Simulation summary

Crystal & Space group & System & Theory & Remark & Result & measured \\
\hline
Au₃Ag₂ & C2/m & - & MACE-MPA-0 (machine-learned potential) & without LO-TO splitting & ω_max(Γ) 134 1/cm & - \\
Mg₂Zn₄SbAs₃ & Cm & - & DFT-PBEsol & - & formation energy from the elements -0.25 eV/atom & - \\
MgRuAl & Pmmm & - & WC & - & magnetic moment per atom 0.07 μ_B/atom & - \\
niobium(III) nitride (NbN) & P6̄2m & - & OFR2 & - & electronic DOS in a window of about ±0.4 eV centered on the Fermi energy 0.167 states/eV per atom & - \\
Mg₂Cd₅STe₆ & R3m & (0001) in-plane biaxial strain of +2.4%, no out-of-plane cell relaxation & DFT-PBEsol & - & wavenumber of the lowest-lying optical phonon at the Brillouin zone centre (negative if imaginary) 17.38 1/cm & - \\
MgCd₃SeTe₃ & Amm2 & - & DFT-PBEsol & - & CBM effective mass 0.07 mₑ & - \\
elemental silicon (Si) & P2₁/m & at 6 GPa & DFT-PBEsol & - & mean atomic volume 19.3 Å³/atom & Si (Fd-3m) at ambient pressure: volume 20.02 Å³/atom (diffraction) \\
RuNiCuGa & F4̄3m & - & PET-OMat-S (machine-learned potential) & - & wavenumber of the lowest-lying optical phonon at the Brillouin zone centre (negative if imaginary) 171.5 1/cm & - \\